According to r2SCAN meta-GGA, η-AuSn4 (space group Ccce) (remark: doubtful: it includes the strain energy of another functional's geometry) has a heat of formation of 0.0 eV atom⁻¹. When AuSn4 (η, Aea2) is measured, the formation enthalpy is -38.7 kJ/mol, or -0.0802 eV/atom (273 K).

At the revPBE level, InAuSb2 (space group P3m1) (remark: without LO-TO splitting) shows a top zone-centre optical mode of 154 1/cm.

At the SevenNet-l3i5+D3(BJ) (machine-learned potential) level, ScLuO3 (space group R-3c) shows an arithmetic mean of the Voigt and Reuss shear moduli of 40.73 GPa, a VRH Young's modulus of 111.2 GPa, a c11 of 253.3 GPa, a c12 of 207.1 GPa, a c13 of 72.42 GPa and a c33 of 147.8 GPa.

At the PET-OMAD-S (machine-learned potential) level, HfTi2SnS8 (space group C2/m) shows an arithmetic mean of the Voigt and Reuss shear moduli of 27.78 GPa and a VRH Young's modulus of 68.85 GPa.

At the EAM (force field) level, W3Mo3PtAg (space group Pmmm) shows an arithmetic mean of the Voigt and Reuss shear moduli of 42.84 GPa, a VRH Young's modulus of 118.1 GPa, a ν_VRH of 0.379, a longitudinal wave velocity of the polycrystalline aggregate of 3.982 km/s, a transverse elastic wave velocity in the polycrystal of 1.759 km/s and a Debye characteristic temperature from elastic data of 229.3 K.

According to r2SCAN meta-GGA, Pt6GeSi2 (space group P-6) has a near-Fermi-level density of states (DOS, window half-width ≈ 0.2 eV) of 0.191 states/eV per atom.

According to GGA-PBEsol, GeSi3 (space group P-4m2) (-4.5% biaxial strain in the (001) plane) (remark: without LO-TO splitting) has a top zone-centre optical mode of 504 1/cm. In experiments on Si0.75Ge0.25 (diamond-type random alloy, Fd-3m), the highest zone-centre phonon is 502 cm⁻¹ (film, 300 K, Raman scattering).

According to MACE-MPA-0 (machine-learned potential), Fe3Pt2Ni3 (space group P4mm) has a c44 of 115.7 GPa.

At the GGA-PBEsol level, Sr2ZnN2 (space group I4/mmm) (-2% biaxial strain in the (100) plane) shows a c-axis lattice parameter of 12.46 Å, a density of 4.931 g/cm3, an average distance from each atom to its closest neighbor of 2.070 Å, a distance from zinc to the closest atom in its first coordination shell of 1.808 Å, a maximum first-shell Zn–neighbour separation r_max of 1.808 Å and an ε_⊥ (normal to the (100) plane) of 1.227 %. Experimentally, unstrained Sr2ZnN2 (I4/mmm) has a = 3.857, c = 12.935 Å (diffraction).

According to BLYP, ScAlN2 (space group P3m1) (remark: doubtful: it includes the strain energy of another functional's geometry) has a heat of formation of -1.8 eV atom⁻¹.

At the GGA-PBE level, LaGdV2O6 (space group P4/mmm) (remark: not the ground state) shows a volume of 12 Å^3/atom.

At the DFT-LDA level, Cs2CdF2Cl2 (space group P4/mmm) shows a hole effective mass (harmonic mean over directions) of 0.986 m_e.

According to HSE06 hybrid DFT, ScInAl2N4 (space group I-4) has a calculated smallest valence-to-conduction band gap at the same k-point of 4.024 eV.

At the GGA-PBE level, In2AlP2Sb (space group I-4m2) (-0.75% biaxial strain in the (001) plane) shows a volume of 27 Å^3/atom.

According to GGA-PBEsol, wurtzite aluminium arsenide (-1.5% biaxial strain in the (0001) plane) has a static dielectric constant κ of 11. In experiments on unstrained AlAs (zincblende, F-43m), the static permittivity is 10.1 (300 K).

At the PBE0 level, gallium mononitride shows a calculated smallest valence-to-conduction band gap at the same k-point of 3.946 eV. As measured, GaN (P63mc) has a band gap of 3.44 eV (hexagonal, 298 K).

At the GGA-PBEsol level, rock-salt yttrium(III) nitride (space group Fm-3m) shows an arithmetic mean of the Voigt and Reuss shear moduli of 128.9 GPa, a VRH Young's modulus of 309.0 GPa, a c11 of 348.5 GPa, a c12 of 82.27 GPa, a c44 of 126.1 GPa and a ν_VRH of 0.199.

At the PET-OMat-S+D3(BJ) (machine-learned potential) level, HfSn2S6 (space group C2/m) (at 4.5 GPa) shows a volume of 20 Å^3/atom.

According to SevenNet-0 (machine-learned potential), CoNi2Al6 (space group I4/mmm) has an arithmetic mean of the Voigt and Reuss shear moduli of 42.45 GPa, a VRH Young's modulus of 114.9 GPa, a c11 of 186.7 GPa, a c12 of 106.6 GPa, a c13 of 98.61 GPa and a c33 of 195.4 GPa.

According to GGA-PBE, CaCdSSe (space group Pmm2) has a calculated smallest valence-to-conduction band gap at the same k-point of 1.775 eV.

At the r2SCAN meta-GGA level, Co3PO7 (space group R3m) shows a total magnetic moment per atom of 0.0 μ_B/atom.

At the rigid-ion Morse (force field) level, MgZnO2 (space group Pmmn) (+1.2% uniaxial strain along [001]) shows a volume of 9 Å^3/atom.

At the HSE06 hybrid DFT level, LiAsSe2 (space group C2/m) (started as C2/m) shows a calculated smallest valence-to-conduction band gap at the same k-point of 0.304 eV. In the lab, LiAsSe2 (Cc) shows a band gap of 1.11 eV (powder).

At the GGA-PBEsol level, IrRh2Co3 (space group Cm) (+4.5% shear strain between [010] and [001]) shows a near-Fermi-level density of states (DOS, window half-width ≈ 0.2 eV) of 1.355 states/eV per atom, a spin polarisation near the Fermi level of 7.91 %, a maximum local spin moment of 1.607 Bohr magnetons, a total energy per atom referenced to zero strain of 9.816 meV atom⁻¹ and a shear stress σ_s of 5.669 GPa.

At the GGA-PBEsol level, FeCo2NiB4 (space group Pm) (remark: doubtful) shows a near-Fermi-level density of states (DOS, window half-width ≈ 0.2 eV) of 0.233 states/eV per atom.

At the GGA-PBEsol level, Ir3Co7 (space group P3m1) (at 5 GPa) (remark: doubtful: the cell isn't fully relaxed) shows a near-Fermi-level density of states (DOS, window half-width ≈ 0.2 eV) of 0.916 states/eV per atom, a spin polarisation near the Fermi level of -27.64 % and a maximum local spin moment of 1.728 Bohr magnetons.

At the HSE06@PBE level, Ba2SI2 (space group Ibam) shows a calculated smallest valence-to-conduction band gap at the same k-point of 3.702 eV.

At the GGA-PBE level, AuNiPdSn (space group P3m1) shows a volume of 19 Å^3/atom.

At the HSE06@PBE level, WMoS3Se (space group P3m1) (-2.25% biaxial strain in the (0001) plane) shows a calculated band gap E_g of 1.3 eV.

At the GGA-PBEsol level, CdZn3S4 (space group P-43m) (on the lattice of CdZn3Se4) shows an arithmetic mean of the Voigt and Reuss shear moduli of 27.22 GPa, a VRH Young's modulus of 65.12 GPa, a c11 of 61.53 GPa, a c12 of 22.81 GPa and a c44 of 34.21 GPa.

According to GGA-PBEsol, Zr2OsCu (space group P4/mmm) (+1.6% uniaxial strain along [110], other dimensions held) (remark: doubtful: the differences between the cells may be largely numerical noise or rounding) has a near-Fermi-level density of states (DOS, window half-width ≈ 0.2 eV) of 0.815 states/eV per atom and a mean Fermi velocity ⟨v_F⟩ of 3.252 10⁵ m/s.

According to vdW-DF-cx, Al4PN2Sb (space group P3m1) has a near-Fermi-level density of states (DOS, window half-width ≈ 0.2 eV) of 0.206 states/eV per atom.